tetragonal BeHgGeSe4 (I-4, #82) was studied in hybrid DFT (HSE06), where its calculated band gap equals 1.8 eV.

Within BLYP, hexagonal Zr3Ti3Ga2 (P-6m2, #187) is found to have a calculated band gap of 0.0 eV.

scheelite-type BaWO4 ([001], [110] shear strain component = +6.75%) was studied in DFT-PBEsol, where its calculated band gap equals 4.6 eV.

Within DFT (r2SCAN), SrZnYTaO6 (F-43m) is found to have a calculated band gap of 2.9 eV.

triclinic C14H12N2O4 (P-1, #2) was studied in HSE06+D3(BJ), where its calculated band gap equals 4.0 eV.

orthorhombic BaCd3O4 (Cmmm, #65) (fixed BaSr3O4 cell) was studied in DFT-PBEsol, where its calculated band gap equals 0.0 eV.

Within LDA (VWN), tetragonal Pb2AlTaO6 (P4/mmm, #123) (fixed Pb2FeTaO6 cell) is found to have a calculated band gap of 1.8 eV.

C14N2H6SeS (P1) (at 4.5 GPa) was studied in TASK, where its calculated band gap equals 1.7 eV.

rhombohedral Ba2BiBr (R-3m, #166) (-2% biaxial strain parallel to (0001)) was studied in DFT-PBEsol, where its calculated band gap equals 0.6 eV.

Within DFT-PBEsol, Mn2Fe3Pt5 (P4/mmm) (remark: not the ground state) is found to have a calculated band gap of 0.0 eV.

Within hybrid DFT (HSE06), monoclinic CsNaZnS2 (C2/c, #15) (uniaxially strained by +3% along [100], zero transverse strain) is found to have a calculated band gap of 3.5 eV.

Within SOGGA, tetragonal Pb3Sc2Cr2As2O5 (I4/mmm, #139) is found to have a calculated band gap of 0.0 eV.

Within TM, C4H4As8 (P21/c) is found to have a calculated band gap of 0.6 eV.

ZrTi3Ni4In2Sb2 (C2) was studied in hybrid DFT (HSE06), where its calculated band gap equals 0.6 eV.

Sb2Ga2PAs3 (F-43m) was studied in hybrid DFT (HSE06), where its calculated band gap equals 0.0 eV.

orthorhombic Ag3Pd3InSb (Imm2, #44) (+2.4% biaxial strain parallel to (010)) was studied in vdW-DF3-opt2, where its calculated band gap equals 0.0 eV.

Within BLYP, TiTaNiCu2 (P4/nmm) (-2.4% biaxial strain in the (110) plane) is found to have a calculated band gap of 0.0 eV.

Within DFT-PBEsol, tetragonal Mg2ZnO3 (I4/mmm, #139) is found to have a calculated band gap of 2.3 eV.

Within BEEF-vdW, Sr2SBr2 (R-3m) is found to have a calculated band gap of 3.8 eV.

tetragonal TiRh4Al5 (P4/mmm, #123) (-0.75% biaxial strain parallel to (001)) was studied in MS-B86bl, where its calculated band gap equals 0.0 eV.

NaMgAsI6 (P312) was studied in DFT-PBEsol, where its calculated band gap equals 2.3 eV.

tetragonal CaNi2Sb2O4Se2 (I4/mmm, #139) (ε_[110] = -2.4%, uniaxial) was studied in rev-vdW-DF2, where its calculated band gap equals 0.0 eV.

cubic AsTe (Fm-3m, #225) (ε_[001] = +1%, uniaxial) was studied in PBEsol+SOC, where its calculated band gap equals 0.0 eV.

monoclinic Ru2NiCu5 (C2/m, #12) was studied in DFT-PBEsol, where its calculated band gap equals 0.0 eV.

orthorhombic Ta2Ni3PdAu2 (Ibam, #72) (ordered Ibam structure with 25% unlike-atom pairs) was studied in hybrid DFT (HSE06), where its calculated band gap equals 0.0 eV.

Within hybrid DFT (HSE06), orthorhombic Mg2In4AlZnSn4 (I222, #23) (under biaxial strain of -1.5% in the (010) plane, other dimensions fixed) is found to have a calculated band gap of 0.0 eV.

Within r2SCANh, rhombohedral perovskite LaGaO3 is found to have a calculated band gap of 5.3 eV. In the lab, LaGaO3 (Pnma) shows a band gap of 4.4 eV.

NbO (Pm-3m) was studied in N12-SX, where its calculated band gap equals 0.0 eV. When it is measured, the band gap is 0 eV (NaCl type, a metal, no gap).

Within GW (G₀W₀@PBEsol), orthorhombic Ga2AlPAs2 (Imm2, #44) (-1% biaxial strain parallel to (010)) is found to have a calculated band gap of 1.8 eV.

Within DFT (r2SCAN), perovskite KYbF3 (remark: 4f levels left out) is found to have a calculated band gap of 7.2 eV.

CdCl2-type CoCl2 was studied in M08-SO, where its calculated band gap equals 7.9 eV. Experimentally, CoCl2 (R-3m) has an optical gap of 3.35 eV (single crystal, charge-transfer absorption edge).

Within hybrid DFT (HSE06), tetragonal CaAg6Ge2 (P4/mmm, #123) (-2% biaxial strain parallel to (001)) is found to have a calculated band gap of 0.0 eV.